monoclinic KN(NH₂) (C2/m, No. 12), start: HSE06 by G0W0@HSE06 => smallest direct quasiparticle gap from G0W0 on top of HSE06 6.27 eV, Eg^dir − Eg (HSE06+G0W0) 0.26 eV
rocksalt BaTe (Fm3̄m, No. 225), start: HSE06 by G0W0@HSE06 => smallest direct quasiparticle gap from G0W0 on top of HSE06 3.59 eV, Eg^dir − Eg (HSE06+G0W0) 0.43 eV
cubic LiHfIrSn (F4̄3m, No. 216), start: HSE06 by G0W0@HSE06 => smallest direct quasiparticle gap from G0W0 on top of HSE06 2.72 eV, Eg^dir − Eg (HSE06+G0W0) 0.45 eV
monoclinic TaOCl₂ (C2/m, No. 12) by G0W0@HSE06 => smallest direct quasiparticle gap from G0W0 on top of HSE06 2.78 eV, Eg^dir − Eg (HSE06+G0W0) 0.08 eV
Rb3SbS2F4 (P3m1), start: HSE06 by G0W0@HSE06 => smallest direct quasiparticle gap from G0W0 on top of HSE06 4.87 eV, Eg^dir − Eg (HSE06+G0W0) 0.14 eV
trigonal Rb₃AuSn₂O₃ (P3̄m1, No. 164), start: HSE06 by G0W0@HSE06 => smallest direct quasiparticle gap from G0W0 on top of HSE06 2.90 eV, Eg^dir − Eg (HSE06+G0W0) 0.25 eV
triclinic KBaPtF₇ (P1, No. 1) by G0W0@HSE06 => smallest direct quasiparticle gap from G0W0 on top of HSE06 7.63 eV, Eg^dir − Eg (HSE06+G0W0) 0.06 eV
Ta4O7Cl5 (Pmmm), start: HSE06 by G0W0@HSE06 => smallest direct quasiparticle gap from G0W0 on top of HSE06 2.97 eV, Eg^dir − Eg (HSE06+G0W0) 0.09 eV
orthorhombic K₂PdAs₂ (Cmcm, No. 63), start: HSE06 by G0W0@HSE06 => smallest direct quasiparticle gap from G0W0 on top of HSE06 1.52 eV, Eg^dir − Eg (HSE06+G0W0) 0.02 eV
monoclinic K₂COS₂·2H₂O (C2, No. 5) by G0W0@HSE06 => smallest direct quasiparticle gap from G0W0 on top of HSE06 5.96 eV, Eg^dir − Eg (HSE06+G0W0) 0.00 eV
rhombohedral K₂TlH₃S₃ (R3, No. 146), start: HSE06 by G0W0@HSE06 => smallest direct quasiparticle gap from G0W0 on top of HSE06 4.96 eV, Eg^dir − Eg (HSE06+G0W0) 0.42 eV
tetragonal KAuH₃ (I4/mmm, No. 139), start: HSE06 by G0W0@HSE06 => smallest direct quasiparticle gap from G0W0 on top of HSE06 3.26 eV, Eg^dir − Eg (HSE06+G0W0) 0.01 eV
BaBiF6 (P1) by G0W0@HSE06 => smallest direct quasiparticle gap from G0W0 on top of HSE06 4.76 eV, Eg^dir − Eg (HSE06+G0W0) 0.27 eV
hexagonal LiSr₂AuP₂ (P6̄m2, No. 187), start: HSE06 by G0W0@HSE06 => smallest direct quasiparticle gap from G0W0 on top of HSE06 0.35 eV, Eg^dir − Eg (HSE06+G0W0) 0.00 eV
tetragonal Ba₇O₂(O₂)₅ (I4/mmm, No. 139) by G0W0@HSE06 => smallest direct quasiparticle gap from G0W0 on top of HSE06 4.24 eV, Eg^dir − Eg (HSE06+G0W0) 0.28 eV
tetragonal K₂ZnTe₂ (I4/mmm, No. 139), start: HSE06 by G0W0@HSE06 => smallest direct quasiparticle gap from G0W0 on top of HSE06 3.89 eV, Eg^dir − Eg (HSE06+G0W0) 0.20 eV [observed: K2ZnTe2 (Ibam): band gap = 3.0 eV (powder, optical)]